DFT results

* SnGeSe<sub>4</sub> in C2/m, monoclinic, biaxially strained by +1.5% in the (100) plane: PET-OMAD-S+D3(BJ) (machine-learned potential) (remark: doubtful: it relaxed to a cell whose proportions differ from the given one's by over 8%) volume per atom 21.8 Å3/atom
* CoNi<sub>2</sub>Ga<sub>3</sub> in P4/mmm, tetragonal, at a pressure of 8 GPa: OFR2 volume per atom 11.2 Å3/atom
* Ti<sub>3</sub>Ag in P6<sub>3</sub>/mmc, hexagonal: SevenNet-l3i5 (machine-learned potential) (remark: doubtful: it relaxed to a cell whose proportions differ from the given one's by over 8%) volume per atom 17.1 Å3/atom; vs experiment: Ti3Ag (P4/mmm): volume 17.31 Å³/atom (diffraction)
* CaZrO3 in R3c: LDA volume per atom 12.7 Å3/atom; vs experiment: CaZrO3 (Pm-3m): volume 12.99 Å³/atom (diffraction)
* La2Au2S5O in P1: r2SCAN volume per atom 22.8 Å3/atom
* Hg<sub>2</sub>ZnSSe<sub>2</sub> in Cm, monoclinic: TPSSh volume per atom 26.3 Å3/atom
* In<sub>2</sub>Ga<sub>2</sub>P<sub>3</sub>As in P-4m2, tetragonal: r2SCAN volume per atom 23.5 Å3/atom
* La<sub>3</sub>YO in Pm-3m, cubic, at a pressure of 2 GPa: SCAN+rVV10 volume per atom 26.6 Å3/atom
* SnZnSe2 in P63mc: r²SCAN+rVV10 volume per atom 26.4 Å3/atom
* Hg<sub>2</sub>Cd<sub>2</sub>SeTe<sub>3</sub> in Fmm2, orthorhombic: LDA volume per atom 32.2 Å3/atom
* Rb<sub>2</sub>Na<sub>2</sub>Mg<sub>3</sub>ZnAs<sub>4</sub> in Fmm2, orthorhombic: PBEsol volume per atom 25.8 Å3/atom
* Ga<sub>5</sub>N<sub>2</sub>As<sub>2</sub>Sb in R3m, rhombohedral, biaxially strained by +1% in the (0001) plane: PBEsol volume per atom 19.2 Å3/atom